PBE0@PBE gives Mg2 S1 Te1 (P3m1) (ε_biax = +2% in the (11-20) plane, all other strains zero) a calculated E_g of 2.9 eV.

DFT-PBEsol gives cubic PbTiO3 (Pm-3m) (at a pressure of 5 GPa) a volume of 12 Å3/atom. When PbTiO3 (P4mm) at ambient pressure is measured, the volume is 12.62 Å³/atom (298 K, diffraction).

DFT-PBE predicts that Ge3 Se4 Sn1 (Cm) has an electron effective mass of 0.21 m0.

DFT (LDA) gives rock-salt SnSb (Fm-3m) (uniaxial [001] strain of +0.5%) (remark: without LO-TO splitting) a top zone-centre optical mode of 90 1/cm.

vdW-DF-cx predicts that Ge1 Hf1 O4 (Cmmm) has an orientationally averaged effective hole mass (harmonic average) of 1.697 m0.

DFT-PBEsol gives Cu1 Fe1 Mg1 Mo1 (P4mm) (with the lattice vectors of MoFeCuIn) an average DOS within approximately ±0.2 eV of the Fermi level of 0.853 states/eV per atom, a Fermi-surface average of v_F of 2.364 10⁵ m/s, a spin polarization near the Fermi level of -19.18 % and a largest single-site spin moment (m_max) of 2.092 μB.

DFT-PBE predicts that Cs2Sn2Br3I3 (Pmmm) (-0.75% biaxial strain in the (001) plane) has a maximum first-shell bond length around cesium of 4.498 angstrom and an out-of-plane strain normal to (001) of 0.226 %.

PBE+U predicts that Mn1 O4 Sc2 (P4/ncc) has a volume of 12 Å3/atom.

DFT-PBEsol gives Nb1 O8 Ta1 Y2 (P2) (at a pressure of 8 GPa) (remark: doubtful: the k-points may have missed a band edge, or a crossing of bands) an electron effective mass of 3.04 m0.

PET-OMat-S (machine-learned potential) gives InGaAlN3 (P3m1) (+0.75% biaxial strain in the (0001) plane) a volume of 13 Å3/atom.

SevenNet-l3i5 (machine-learned potential) gives Sc2GaN3 (P-3m1) a compression modulus of 191 GPa.

WC predicts that Pt4 S1 Se1 Te6 (Pm) has a calculated E_g of 0.0 eV.

DFT-PBEsol gives Co1 Cu1 Ni6 (P4/mmm) (+1.6% [001] uniaxial strain, lateral dimensions fixed) an average nearest-neighbor distance of 2.455 angstrom, a d_min(Cu–first shell) of 2.456 angstrom and a maximum first-shell bond length around copper of 2.498 angstrom.

DFT (LDA) gives HfZrCl8 (P2) (-1% biaxial strain in the (100) plane) (remark: doubtful) an electron effective mass of 5.19 m0.

MS2 gives δ2-MoN an average DOS within approximately ±0.2 eV of the Fermi level of 0.878 states/eV per atom and a Fermi-surface average of v_F of 3.449 10⁵ m/s.

PBE+D3(BJ) gives Cd1 Hg1 S1 Se1 (P3m1) (remark: doubtful) a stiffness matrix element C44 of 10.50 GPa, a polycrystalline Poisson's ratio ν (Hill average) of 0.390, a v_L (polycrystal) of 3.277 km s⁻¹, a polycrystalline shear wave velocity of 1.391 km s⁻¹ and a θ_D from the mean sound velocity of 155.4 K.